Calculated properties

Compound & Space group & observed & Method & Volume [Å³/atom] \\
\hline
BaNiCuGe2 & I-4m2 & - & r²SCAN & 20.6 \\
Hf$_4$ZrZn & P4/mmm & - & r²SCAN & 21.2 \\
Li$_3$(NH$_2$)$_2$I & Cmc2$_1$ & - & r²SCAN & 12.6 \\
YRh$_3$Zn$_2$ & P6/mmm & - & r²SCAN & 16.6 \\
LiPbUS$_4$ & Imma & - & r²SCAN & 24.4 \\
Sr4As3 & I-43d & Sr4As3 (Pbam): volume 30.46 Å³/atom (diffraction) & r²SCAN+rVV10 & 29.8 \\
Ba$_2$AlAsSe$_5$ & Pnma & - & r²SCAN+rVV10 & 29.3 \\
Tl$_2$BiGaI$_6$ & R3 & - & r²SCAN+rVV10 & 42.8 \\
Co$_2$O$_3$F & Cmcm & - & r²SCAN+U & 9.1 \\
YScAg$_2$Sn$_2$ & P3m1 & - & r²SCAN & 22.6 \\
PbTi$_4$S$_8$ & R$\bar{3}$m & - & r²SCAN & 22.3 \\
PbCd$_2$Ni$_2$O$_6$ & C2/m & - & r²SCAN+U & 12.4 \\
CaPd4ZnAl2 & R-3m & - & r²SCAN & 16.8 \\
LaRhSn$_3$ & I4mm & - & r²SCAN & 25.1 \\
Cr2MnRu & Pmmm & - & r²SCAN & 13.4 \\
RhCu5Au6 & Immm & - & r²SCAN & 14.7 \\
C$_{18}$H$_{36}$B$_{20}$Cu$_2$ & P$\bar{1}$ & - & r²SCAN+rVV10 & 8.9 \\
NaBaPuCl$_6$ & P$\bar{3}$1c & - & r²SCAN+rVV10 & 31.3 \\
Mg$_4$NiPtIn$_2$ & P$\bar{6}$m2 & - & r²SCAN & 19.0 \\
Zn3Ga6Sn & Cmc21 & - & r²SCAN & 18.7 \\
Na5AgBr6 & C2/m & - & r²SCAN+rVV10 & 25.2 \\
TaFe3 & Fm-3m & - & r²SCAN & 12.9 \\
C9H6Br3N & P-1 & volume 13.09 Å³/atom (120 K, diffraction) & r²SCAN+rVV10 & 12.7 \\
Nb$_5$VW$_4$ & P4/mmm & - & r²SCAN & 16.7 \\